Compound & Space group & System & Method & Remark & Highest zone-center phonon [cm-1] & lab value \\
\hline
tribromofluoromethane & Pnma, no. 62 & under 4.5 GPa pressure & r2SCAN+D3(BJ) & without LO-TO splitting & 1059 & - \\
Mg2GeS4 & P-3m1, no. 164 & - & MACE-MPA-0 (machine-learned potential) & without LO-TO splitting & 386 & - \\
Hf3Zr3CoSb2 & P-62m, no. 189 & - & PET-OMat-S (machine-learned potential) & without LO-TO splitting & 200 & - \\
MgAg3 & Pmmn, no. 59 & - & PET-MAD-S 1.6 (machine-learned potential) & without LO-TO splitting & 214 & - \\
CoNi2Cd & P4/mmm, no. 123 & - & PET-OMat-S (machine-learned potential) & without LO-TO splitting & 255 & - \\
Sc3Sb2Te & P6_3/mmc, no. 194 & - & MACE-MPA-0 (machine-learned potential) & without LO-TO splitting & 207 & - \\
NbMo & R-3m, no. 166 & - & PET-OMAD-S (machine-learned potential) & without LO-TO splitting & 225 & - \\
Ti2TaCu6 & P6/mmm, no. 191 & - & EAM (force field) & without LO-TO splitting & 254 & - \\
Sr3MoSe6 & C2/m & - & PET-MAD-S 1.6 (machine-learned potential) & without LO-TO splitting & 226 & - \\
GeC & P63/mmc & - & LDA & without LO-TO splitting & 892 & - \\
PdAgSn6 & R-3, no. 148 & - & MACE-MPA-0 (machine-learned potential) & without LO-TO splitting & 161 & - \\
SrMgCr2O8 & I-4m2 & - & PET-OMAD-S (machine-learned potential) & without LO-TO splitting & 950 & - \\
carbon disulphide & Pnma, no. 62 & - & PBEsol+D3(BJ) & without LO-TO splitting & 1535 & CS2 (Cmce): highest zone-centre phonon = 1530 cm⁻¹ (ATR infrared) \\
Ti6NO & R-3 & - & SevenNet-l3i5 (machine-learned potential) & without LO-TO splitting & 476 & - \\
TbPtC2 & Amm2, no. 38 & - & SevenNet-0 (machine-learned potential) & without LO-TO splitting & 1355 & - \\
GdPd2In3 & P6/mmm, no. 191 & - & HSE06 & without LO-TO splitting & 240 & - \\